Simulation summary

CoPS3 [C2] by rVV10 (remark: not the ground state; doubtful) -> DOS near E_F (about ±0.2 eV) 0.563 states/eV per atom, largest local magnetic moment (spin contribution) 0.659 Bohr magnetons; vs experiment: CoPS3 (monoclinic layered, C2/m): ordered moment = 3.5 μB (single crystal, for Co, 10 K, single-crystal neutron diffraction)
MgPdF4 [Cmmm] by PBEsol -> DOS near E_F (about ±0.2 eV) 0.791 states/eV per atom
NiMg [#221] by PBEsol -> DOS near E_F (about ±0.2 eV) 0.628 states/eV per atom
Sm2YCdZn4 [R-3m], -1% uniaxial strain along [0001] by PBE -> DOS near E_F (about ±0.2 eV) 1.839 states/eV per atom, electron spin polarization in an energy window around E_F 69.71 %, largest local magnetic moment (spin contribution) 5.576 Bohr magnetons
RuIrCo₂ [#123], on the lattice of TaIrCo2 by PBEsol -> DOS near E_F (about ±0.2 eV) 1.327 states/eV per atom, average v_F 3.776 10⁵ m/s, electron spin polarization in an energy window around E_F -6.06 %, largest local magnetic moment (spin contribution) 0.903 Bohr magnetons, polarization-averaged intraband plasma energy 7.102 eV, Drude ħω_p (ab-plane component) 7.194 eV
BaCo₂CN [#69], +3% biaxial strain in the (001) plane, other dimensions held by PBEsol -> DOS near E_F (about ±0.2 eV) 0.577 states/eV per atom, strain-induced change in total energy 39.95 meV per atom, ⟨σ_∥⟩ (tension positive) 11.97 GPa
ScInGeS [#156] by LDA -> DOS near E_F (about ±0.2 eV) 0.232 states/eV per atom, average v_F 2.949 10⁵ m/s
LaGe₂ [#191] by PBEsol -> DOS near E_F (about ±0.2 eV) 0.632 states/eV per atom, average v_F 5.775 10⁵ m/s
rocksalt ZrN [#225], +2.4% biaxial strain in the (001) plane by PBEsol -> DOS near E_F (about ±0.2 eV) 0.339 states/eV per atom, average v_F 9.869 10⁵ m/s, strain-induced change in total energy 25.70 meV per atom, ⟨σ_∥⟩ (tension positive) 13.50 GPa
MnFe3 [P-6m2] by PBE -> DOS near E_F (about ±0.2 eV) 1.189 states/eV per atom, average v_F 3.239 10⁵ m/s
Ru, -0.8% biaxial strain in the (10-10) plane by RPBE -> DOS near E_F (about ±0.2 eV) 0.808 states/eV per atom, average v_F 6.747 10⁵ m/s
MnCoNi₆ [#123] by r²SCAN -> DOS near E_F (about ±0.2 eV) 0.872 states/eV per atom, electron spin polarization in an energy window around E_F -62.93 %, largest local magnetic moment (spin contribution) 3.629 Bohr magnetons
WMo₂Pt₆ [#12], -0.8% uniaxial strain along [001] by PBEsol -> DOS near E_F (about ±0.2 eV) 0.548 states/eV per atom, strain-induced change in total energy 1.545 meV per atom, longitudinal stress in uniaxial tension (+) or compression (−) -4.027 GPa
Bi-IV, +0.5% biaxial strain in the (001) plane by PBE -> DOS near E_F (about ±0.2 eV) 0.544 states/eV per atom, strain-induced change in total energy 0.240 meV per atom, ⟨σ_∥⟩ (tension positive) 0.340 GPa
NbV₂Si₆ [#21] by LDA -> DOS near E_F (about ±0.2 eV) 0.493 states/eV per atom
Ru₄SiPd [#187] by PBE (remark: doubtful) -> DOS near E_F (about ±0.2 eV) 1.194 states/eV per atom